CuAl2-type BMn2 was studied in DFT-r2SCAN, where its net magnetic moment μ equals 0.0 μB/atom. Within DFT-r2SCAN, Co2LiSe2 in I4/mmm, No. 139 is found to have a volume of 18 A^3/atom. Within DFT-r2SCAN, GeSiTh2 in Cm, No. 8 is found to have a shear elastic modulus of 44 GPa and a Young's modulus E of 115 GPa. Within r2SCAN+rVV10, CsS2Tm in R-3m, No. 166 is found to have a negative of the reaction energy for O2 uptake of 5.94 eV per molecule and a relative mass taken up as O2 in the first step of 4.4 %. Within a learned potential, on a structure that the potential relaxed and DFT didn't, IS3Se in P-1, No. 2 is found to have a V_MLIP (MLIP-relaxed geometry, not DFT-relaxed) of 30.85 A^3/atom, an E_f (MLIP energy and geometry, not DFT-relaxed) of 0.038 eV per atom and a MLIP energy above competing phases (MLIP-relaxed structure, no DFT relaxation) of 38 meV per atom. Within DFT-r2SCAN, Mn2Se3V in R3m, No. 160 is found to have a volume of 20 A^3/atom. CrCoB8 in P2/m was studied in DFT-r2SCAN, where its density equals 4.51 g/cm^3, its decomposition energy ΔEd (compound minus competing phases) equals 34 meV per atom, its atomization energy per atom equals 5.93 eV per atom and its DOS at the Fermi level equals 0.14 per eV per atom. HgS in Pnma, No. 62 was studied in r2SCAN+rVV10 (remark: without LO-TO splitting), where its maximum zone-center phonon frequency (no LO-TO splitting) equals 341 cm-1. Measurements on HgS (cinnabar, P3121) find a highest zone-centre phonon of 347.6 cm⁻¹ (powder, Raman spectroscopy). Within DFT-PBE, LaSn in I41/amd, No. 141 is found to have a net magnetic moment μ of 0.0 μB/atom. Within r2SCAN+rVV10, BaMn2P2 in I4/mmm is found to have a maximum atomic magnetic moment μ_max of 3.66 μ_B, a volume magnetization μ0M of 0.00 T and an energy of the lowest non-ferromagnetic order relative to the ferromagnetic state of -504.3 meV per magnetic atom. In experiments on it, the ordered moment is 4.2 μB (for Mn, give or take 0.1, at a low temperature). Within DFT-r2SCAN, La8Ni2Sb5 in P1, No. 1 is found to have a net magnetic moment μ of 0.0 μB/atom. ScCo3BeB in P6/mmm was studied in DFT-r2SCAN, where its maximum atomic magnetic moment μ_max equals 0.86 μ_B, its volume magnetization μ0M equals 0.34 T, its magnitude of the spin polarization at the Fermi level equals 31 % and its energy of the lowest non-ferromagnetic order relative to the ferromagnetic state equals 4 meV per magnetic atom. As4CsFe4 in Cmmm, No. 65 was studied in DFT-r2SCAN, where its maximum atomic magnetic moment μ_max equals 2.72 μ_B, its volume magnetization μ0M equals 0.00 T, its magnitude of the spin polarization at the Fermi level equals 0.0 % and its energy of the lowest non-ferromagnetic order relative to the ferromagnetic state equals -234 meV per magnetic atom. BrCl3O4Si3 in C2, No. 5 was studied in DFT-r2SCAN, where its volume equals 29 A^3/atom. wurtzite AlP in P63mc was studied in evGW0, where its computed energy band gap equals 3.1 eV. Experimentally, AlP (phase not stated) has a band gap of 2.45 eV (approximate). TaRuSb in F-43m was studied in rev-vdW-DF2, where its net magnetic moment μ equals 0.0 μB/atom. As2Cu3O8 in P-1, No. 2 was studied in DFT-r2SCAN, where its maximum atomic magnetic moment μ_max equals 0.69 μ_B, its volume magnetization μ0M equals 0.00 T and its energy of the lowest non-ferromagnetic order relative to the ferromagnetic state equals -21 meV per magnetic atom. Bi2Ge2Se5 in P-3m1, No. 164 was studied in r2SCAN+D4, where its volume equals 26 A^3/atom. Within DFT-r2SCAN, FOV in Pmn21, No. 31 is found to have a maximum atomic magnetic moment μ_max of 1.52 μ_B, a volume magnetization μ0M of 0.72 T, a magnitude of the spin polarization at the Fermi level of 100 % and an energy of the lowest non-ferromagnetic order relative to the ferromagnetic state of 4 meV per magnetic atom. HgAuSCl in P21/m was studied in DFT-HSE06, where its computed energy band gap equals 2.4 eV. CoInLi2O4 in P4122, No. 91 was studied in r2SCAN+U, where its computed energy band gap equals 3.1 eV. Br2CuK in Pa-3, No. 205 (spin-paired calculation) was studied in DFT-r2SCAN, where its volume equals 33 A^3/atom. Within DFT-r2SCAN, (NH4)2NaFeF6 in Fm-3m is found to have a volume of 9 A^3/atom. Within DFT-r2SCAN, PmMg3Bi3 in P63/mmc is found to have a volume of 32 A^3/atom.